Computed values

crystal, symmetry, case, theory, remark, result, experimental value
CV2, P-3m1, +3% [0001] uniaxial strain, HSE12, -, volume 10.6 Å³ per atom, unstrained CV2 (Pbcn): volume 10.99 Å³/atom (diffraction)
CaPdP, P63/mmc, -, MS-B86bl, -, energy of formation -1.00 eV per atom, -
GaAlB2N4, R3m, -, GGA-PBEsol, -, bulk modulus 252 GPa, -
B2NP, P-4m2, at 4 GPa, LDA, -, theoretical band gap 0.45 eV, -
Pb5S2Se2Te, R3m, +2% [0001] uniaxial strain, AM05, -, theoretical band gap 0.21 eV, -
PbSn4S5, R-3m, -, GGA-PBEsol, -, energy of formation -0.49 eV per atom, -
Eu2Cu2In, Immm, -, HSE, -, energy of formation -0.27 eV per atom, -
pyrochlore Sc2Si2O7, Fd-3m, "-3% biaxial strain in the (111) plane, other dimensions held", HSE, -, theoretical smallest direct gap 5.877 eV, -
PbMg4S3Se2, C2/m, -, PET-OMat-S (machine-learned potential), -, energy of formation -1.14 eV per atom, -
NaMgBiO4, I-4, at 20 GPa, r²SCAN, -, volume 11.3 Å³ per atom, -
W3VC4, P-6m2, -, LDA (VWN), -, density of states within about 0.2 eV of the Fermi level 0.396 states/eV per atom, -
CdI2-type silicon disulfide, P-3m1, +0.5% [11-20] uniaxial strain, PET-OMat-S+D3(BJ) (machine-learned potential), without LO-TO splitting, top optical phonon 571 cm⁻¹, "unstrained SiS2 (bulk chain structure of edge-sharing tetrahedra, Ibam): highest zone-centre phonon 630 cm⁻¹ (Raman)"